Simulation summary

## Cd₂Ni₃Si (#166)
r²SCAN results
a: 5.067 Å
lattice constant c: 10.96 Å
mass per unit volume: 8.772 g/cm3
nearest-neighbor distance averaged over all atoms: 2.464 Å

## Al4SiC4 (P63mc), +1.5% biaxial strain in the (0001) plane
HSE06 results
a: 3.320 Å
lattice constant c: 21.58 Å
mass per unit volume: 2.968 g/cm3
nearest-neighbor distance averaged over all atoms: 1.943 Å
shortest center-to-vertex distance in the C coordination polyhedron: 1.857 Å
longest C bond length in the first coordination shell: 2.166 Å
experiment: unstrained Al4SiC4 (hexagonal, P63mc): density 3.03 g/cm³; unstrained Al4SiC4 (P63mc): a = 3.277, c = 21.676 Å (298 K, diffraction)

## BeCN₂ (#119), +1% [001] uniaxial strain
r²SCAN results
a: 2.961 Å
lattice constant c: 8.673 Å
mass per unit volume: 2.142 g/cm3
nearest-neighbor distance averaged over all atoms: 1.357 Å
shortest center-to-vertex distance in the C coordination polyhedron: 1.225 Å
longest C bond length in the first coordination shell: 1.225 Å

## CaCuF6 (R-3), -0.8% biaxial strain in the (0001) plane
r²SCAN results
remark: doubtful: two programs disagree under PBEsol
a: 4.976 Å

## InAlAsSb (#160)
r²SCAN results
a: 4.333 Å
lattice constant c: 42.67 Å
mass per unit volume: 4.861 g/cm3
nearest-neighbor distance averaged over all atoms: 2.633 Å

## ScIrGa₂ (#63), under 4.5 GPa pressure
r²SCAN results
a: 4.184 Å
lattice parameter b: 9.563 Å
lattice constant c: 6.466 Å
mass per unit volume: 9.669 g/cm3
nearest-neighbor distance averaged over all atoms: 2.572 Å
shortest center-to-vertex distance in the Ir coordination polyhedron: 2.518 Å

## Sr2FeAgO6 (R-3)
PBEsol results
a: 5.597 Å
lattice constant c: 13.24 Å
mass per unit volume: 6.034 g/cm3
nearest-neighbor distance averaged over all atoms: 2.009 Å

## InGa₂P₃ (#119), +2.4% isotropic strain within the (001) plane
r²SCAN results
a: 4.044 Å
lattice constant c: 16.52 Å
mass per unit volume: 4.268 g/cm3
nearest-neighbor distance averaged over all atoms: 2.424 Å
shortest center-to-vertex distance in the In coordination polyhedron: 2.537 Å
longest In bond length in the first coordination shell: 2.537 Å

## Ta₃Cr (#123)
r²SCAN results
a: 3.154 Å
lattice constant c: 6.598 Å
mass per unit volume: 15.05 g/cm3
nearest-neighbor distance averaged over all atoms: 2.733 Å

## CsRbTe (F-43m)
HSE06 results
a: 8.776 Å
mass per unit volume: 3.400 g/cm3
nearest-neighbor distance averaged over all atoms: 3.800 Å

## Rh₃Pt₃Au₂Zn₄ (#139), -2.4% [001] uniaxial strain
r²SCAN results
a: 4.257 Å
lattice constant c: 19.16 Å
mass per unit volume: 14.82 g/cm3
nearest-neighbor distance averaged over all atoms: 2.614 Å
shortest center-to-vertex distance in the Rh coordination polyhedron: 2.574 Å
average transverse strain: 1.131 %

## ScPt₂Zn₃ (#191), +0.5% isotropic strain within the (0001) plane
r²SCAN results
a: 5.128 Å
lattice constant c: 4.272 Å
mass per unit volume: 10.77 g/cm3
nearest-neighbor distance averaged over all atoms: 2.642 Å
shortest center-to-vertex distance in the Sc coordination polyhedron: 2.961 Å
longest Sc bond length in the first coordination shell: 2.961 Å